PS2 (C2/m) | rev-vdW-DF2 | calculated E_g^dir 1.342 eV
SnS (P2_1/m), (010) biaxial strain, ε_∥ = +3%, ε_⊥ = 0 | GGA-PBEsol (remark: doubtful: the gap is so narrow that the bands may be crossed or inverted) | calculated E_g^dir 0.849 eV [observed: unstrained SnS (alpha-SnS, orthorhombic Pnma): smallest direct gap 1.3 eV (single crystal, 300 K, spectroscopic ellipsometry)]
C6H8Al2O4 (P-1), at 3 GPa | HSE06+D3(BJ) | calculated E_g^dir 4.256 eV
KSiN5O2 (P21/c) | HSE12 | calculated E_g^dir 3.114 eV
SnPtS4 (P3m1), ε_biax = -1% in the (0001) plane | GW (G₀W₀@PBEsol) | calculated E_g^dir 2.145 eV
SrHOI (C2/m) | PBE0-1/3 | calculated E_g^dir 6.292 eV
GeSb2Te4, two-dimensional crystal, uniaxial Δa/a_0 = -2%, with a the shortest lattice vector | HSE06@PBE | calculated E_g^dir 0.700 eV
IrC6N6H3 (P-31m) | HSE | calculated E_g^dir 6.968 eV | directionally averaged hole effective mass (harmonic mean) 2.454 m_0
Pb4GeSe5 (I4) | mBEEF | calculated E_g^dir 0.914 eV [observed: Pb4GeSe5 (alloy, Fm-3m): band gap 0.35 eV (300 K)]
RbK4LiAs2 (R-3m) | HLE16 | calculated E_g^dir 1.445 eV
GaY3N4 (Imm2) | r²SCAN | calculated E_g^dir 0.805 eV
Cd6S2SeTe3 (Cm) | HSE | calculated E_g^dir 1.261 eV
La3Au3Bi4 (I-43d), at 0.5 GPa | r²SCAN | calculated E_g^dir 0.601 eV
KRb2Ag3O6 (C2/m) | HSE | calculated E_g^dir 2.502 eV
K2NiF4-type Ca2GeO4, ε_biax = +0.75% in the (100) plane | PBEsol+D3 | calculated E_g^dir 3.520 eV
B4BiAsSb2 (Amm2), ε_biax = -1.6% in the (001) plane | B3PW91 | calculated E_g^dir 1.692 eV | median optical transition energy 6.050 eV
BiNbO4 (Cmc2_1), +2% [100] uniaxial strain | HSE | calculated E_g^dir 3.974 eV | strain energy per atom 4.783 meV atom⁻¹ | axial stress under uniaxial loading (tensile positive) 5.695 GPa [observed: unstrained BiNbO4 (P-1): band gap 3.36 eV (powder, diffuse reflectance)]
Na2ZnSnCl6 (R3), same cell size and shape as Na2CdSnCl6 | evGW0@r²SCAN | calculated E_g^dir 5.286 eV
LaKSeTe (R3m) | r²SCAN | calculated E_g^dir 2.588 eV
Cu3AgNb4O12 (P1), under an applied pressure of 5 GPa | DD-RSH-CAM | calculated E_g^dir 2.538 eV
Cs2HgSe2 (C2/m) | r²SCAN | calculated E_g^dir 2.063 eV [observed: Cs2HgSe2 (Pbam): optical gap 2.9 eV (powder, diffuse reflectance onset)]
SnZnSe2 (P6_3mc) | evGW0@r²SCAN | calculated E_g^dir 1.342 eV
ordered MgGa0.5Al1.5O4 (R3m), (10-10) biaxial strain, ε_∥ = +2.4%, ε_⊥ = 0 | evGW0@r²SCAN | calculated E_g^dir 6.218 eV
Nb3VO8F4 (Pmm2) | evGW0@r²SCAN | calculated E_g^dir 3.693 eV
Ag6BiPS6 (R3) | rSCAN | calculated E_g^dir 1.906 eV
Na2HgSiSSe3 (Cm) | HSE | calculated E_g^dir 2.202 eV | median optical transition energy 6.359 eV
In2Si2O7 (Fd-3m), +3.6% shear strain between [001] and [110] | DD-r²SCANH | calculated E_g^dir 5.382 eV
SrPb4Se4S (Immm), (100) biaxial strain, ε_∥ = -3%, ε_⊥ = 0 | AK13 | calculated E_g^dir 1.637 eV
SrBiO3 (P2_1/c), shear strain of +0.75% between the [100] and [010] directions | r²SCAN | calculated E_g^dir 1.390 eV
IrSbP (P2_1/c), ε_biax = +0.8% in the (001) plane | mBJ | calculated E_g^dir 1.216 eV
C10H7Br2NO3S (P-1) | DD-RSH-CAM | calculated E_g^dir 5.504 eV
MoSe2 (P-6m2), at 1 GPa | DD-RSH-CAM | calculated E_g^dir 2.061 eV | median optical transition energy 4.513 eV [observed: MoSe2 (P63/mmc) at ambient pressure: smallest direct gap 1.42 eV (bulk)]